Calculated properties

With r²SCAN, we obtain for Bi2IrCoHf2 (space group Pm) a band gap Eg neglecting spin-orbit coupling (r2SCAN) of 0.52 eV.
With r²SCAN, we obtain for SnPd5Si (space group P4/mmm) a shear modulus of 66.2 GPa, an elastic modulus (E) of 176 GPa, a transverse contraction ratio of 0.33, a D_calc of 10.3 g cm⁻³, a bulk modulus of elasticity of 172 GPa and an A^U of 0.47.
With r²SCAN, we obtain for Ga6Pt3Sr (space group P21/m) an atomic volume of 19.1 Å3/atom.
Calculations on K3UF7 (space group I41/a) with r2SCAN+U yield an opposite-spin valence band edge below the VBM of 3.36 eV and a fully spin-polarised energy range at the bottom of the conduction band of 0.87 eV.
Calculations on HfZr2Ir2PdAl3 (space group Amm2) with r²SCAN yield a shear modulus of 61.9 GPa, an elastic modulus (E) of 166 GPa, a transverse contraction ratio of 0.34, a D_calc of 9.95 g cm⁻³, a bulk modulus of elasticity of 168 GPa and an A^U of 2.6.
Calculations on ZnAgZr4 (space group P4/mmm) with r²SCAN yield a NN Zr–Zn separation of 2.91 Å and a NN Zr–Ag separation of 3.03 Å.
Calculations on Ru4Ba2Ge3As (space group Amm2) with r²SCAN yield a 5d-projected local density of states at the Fermi level per eV per barium atom of 0.40, a 4d-projected local density of states at the Fermi level per eV per ruthenium atom of 0.75, a 4s-projected local density of states at the Fermi level per eV per germanium atom of 0.050, a 4p-projected local density of states at the Fermi level per eV per germanium atom of 0.25, a 4s-projected local density of states at the Fermi level per eV per arsenic atom of 0.036 and a 4p-projected local density of states at the Fermi level per eV per arsenic atom of 0.24.
Calculations on MnBaTlCl5 (space group C2/c) with r2SCAN+U+rVV10 shifted to the HSE06 gap yield an E_onset (direct absorption, α = 1/μm) of 5.40 eV, a theoretical E_onset − Eg of 0.04 eV, an E_onset (direct absorption, α = 10/μm) of 5.76 eV, a direct absorption coefficient at 589 nm of 0.00 per μm and an ideal solar conversion efficiency of a 0.5 micron thick PV cell without phonon-assisted absorption of 0.0 %.
With r²SCAN, we obtain for Sn3Mg2 (space group Imma) a lightness (L*) of 94, a CIE 1976 a* coordinate of -6, a colour coordinate b* of 23 and a chroma (C*ab) of 24.
With r2SCAN shifted to the HSE06 gap, we obtain for CdSiAsP (space group I212121) a theoretical E_onset − Eg of 0.51 eV, an E_onset (direct absorption, α = 10/μm) of 2.77 eV, a direct absorption coefficient at 589 nm of 0.17 per μm and an ideal solar conversion efficiency of a 0.5 micron thick PV cell without phonon-assisted absorption of 14.1 %.
With HSE06, we obtain for CdRb2CsBr5 (space group I4/mcm) a theoretical minimum direct energy gap of 4.25 eV and a theoretical band gap including spin-orbit coupling of 4.07 eV.
Calculations on LaGaO3 (space group Pm-3m) with GW (G0W0 from r2SCAN) yield a theoretical minimum direct energy gap of 5.38 eV, a QP weight at the VBM of 0.77, a spectral weight of the quasiparticle peak at the CBM of 0.84, a theoretical band gap including spin-orbit coupling of 5.03 eV and a theoretical minimum direct band gap with spin-orbit coupling of 5.33 eV. Measurements on LaGaO3 (Pnma) find a band gap of 4.4 eV.
Calculations on ZnPt2RhMg2Y3 (space group Amm2) with r²SCAN yield a ρλ along the worst axis of 30.9 ×10⁻¹⁶ Ω m².
Calculations on CePb2K3Se6 (space group C2/m) with r2SCAN+rVV10 yield an electron occupation of the 4f subshell per cerium atom of 1.0, a band center ε_4f − EF of occupied Ce states of -0.83 eV, an electron occupation of the 4p subshell per selenium atom of 4.7 and a band center ε_4p − EF of occupied Se states of -1.56 eV.
With r²SCAN, we obtain for NaNpO4 (space group Cmmm) a Vzz(Na) of -0.47 ×10²¹ V/m², a Na quadrupolar asymmetry parameter ηQ of 0.36, a magnitude of CQ(Na) of 1.17 MHz, a frequency of the uppermost Na NQR line of 0.599 MHz, a Vzz(Np) of -132 ×10²¹ V/m² and a Np quadrupolar asymmetry parameter ηQ of 0.58.
With r²SCAN, we obtain for Al2FeLa6 (space group P-62m) a 5d-projected local density of states at the Fermi level per eV per lanthanum atom of 0.62, a 4f-projected local density of states at the Fermi level per eV per lanthanum atom of 0.073, a 3d-projected local density of states at the Fermi level per eV per iron atom of 0.42 and a 3p-projected local density of states at the Fermi level per eV per aluminum atom of 0.41.
Calculations on Au3PtMg4 (space group P4/mmm) with r²SCAN yield an unscreened Drude plasma energy of 7.67 eV, a smallest eigenvalue of the unscreened plasma frequency tensor of 6.70 eV, an energy of the lowest-lying plasmon of 14.40 eV, a localised surface plasmon Q factor (−ε1/ε2) for 633 nm light of 2.0, an opaque-surface solar absorptance α_sol of 16 % and a visible light transmission (VLT) through a 10 nm film of 26 %.
Calculations on ScCuBaTe2S (space group Cmcm) with r2SCAN + spin-orbit coupling yield a valence-band spin splitting of 0.00 meV, a linear spin-splitting coefficient for holes of 0.00 eV Å, a spin splitting ΔCB of 0.00 meV and a conduction-band spin-splitting coefficient α of 0.00 eV Å.
Calculations on the 99Ru Mössbauer parameters of Ir6RuTi (space group P4/mmm) with r²SCAN yield an isomer shift (IS) at the Ru site relative to Ru metal of -0.17 mm/s, a quadrupole coupling eQV_zz at the Ru site of 0.23 mm/s, a Vzz(Ru) of 3.03 ×10²¹ V/m² and a Ru quadrupolar asymmetry parameter ηQ of 0.00.
With r2SCAN+U shifted to the HSE06 gap, we obtain for V3PaO6 (space group R3) a refractive index in the long-wavelength limit of 2.59, a clamped-ion dielectric permittivity ε(∞) of 6.70, an optical constant n at 589 nm of 2.43, an optical birefringence (λ → ∞) of 0.390, a Δn at 589 nm of 0.658 and an E_onset (direct absorption, α = 1/μm) of 1.58 eV.
Calculations on In2Ag10Ba (space group Fmmm) with r²SCAN yield an intensity reflection coefficient at 450 nm of 73 %, an intensity reflection coefficient at 550 nm of 77 %, an intensity reflection coefficient at 633 nm of 81 % and an intensity reflection coefficient at 650 nm of 81 %.
Calculations on Ga9Cu2Ba3 (space group Immm) with r²SCAN yield a volume-specific absorption cross-section σ_abs/V of a small sphere in H₂O (400–700 nm) of 14 μm²/μm³ and a volume-specific absorption cross-section σ_abs/V of a small sphere in H₂O (700–1350 nm) of 4.4 μm²/μm³.
Calculations on Zr3Hf4N8 (space group C2/m) with r²SCAN yield an Im ε_inter at ħω = 0.5 eV of 11, an Im ε_inter at ħω = 0.75 eV of 4.1, an Im ε_inter at ħω = 1 eV of 2.0, an Im ε_inter at ħω = 1.25 eV of 1.6, an Im ε_inter at ħω = 1.5 eV of 3.1 and an Im ε_inter at ħω = 2 eV of 2.7.
Calculations on AlFe5Hf4 (space group P4/mmm) with r²SCAN yield an average Bader charge of Hf of 1.26 e, an average Bader charge of Fe of -1.29 e and an average Bader charge of Al of 1.40 e.
With r2SCAN + spin-orbit coupling, we obtain for TaLi4N3 (space group Ibca) a valence-band spin splitting of 0.00 meV, a linear spin-splitting coefficient for holes of 0.00 eV Å, a spin splitting ΔCB of 0.00 meV and a conduction-band spin-splitting coefficient α of 0.00 eV Å.
With GW (G0W0 from r2SCAN), we obtain for Nb3BiO9 (space group P21/m) a theoretical bandgap energy of 3.57 eV.
Calculations on AcPb2KCl8 (space group Pmmm) with r2SCAN+rVV10 yield an energy separation between the two highest valence bands of 0.16 eV.
With r²SCAN, we obtain for Ga7Ag2 (space group P-31m) a Vzz(Ag) of -2.70 ×10²¹ V/m² and an Ag quadrupolar asymmetry parameter ηQ of 0.00.
With r²SCAN, we obtain for Ir8MgSr3 (space group R3m) a dNN(Ir–Ir) of 2.62 Å, a NN Mg–Ir separation of 3.03 Å and a NN Sr–Ir separation of 3.05 Å.
Calculations on AuRh3Sc4 (space group P4/mmm) with r²SCAN yield a wavelength of the reflectance dip of 410 nm and a reflectivity at the dip wavelength of 28 %.
With r2SCAN+rVV10, we obtain for Y2C (space group P-3m1) a N(EF) of 0.59 per eV per atom.
With r2SCAN+rVV10, we obtain for C7H7NO3S (space group P-1) a compression modulus of 15 GPa.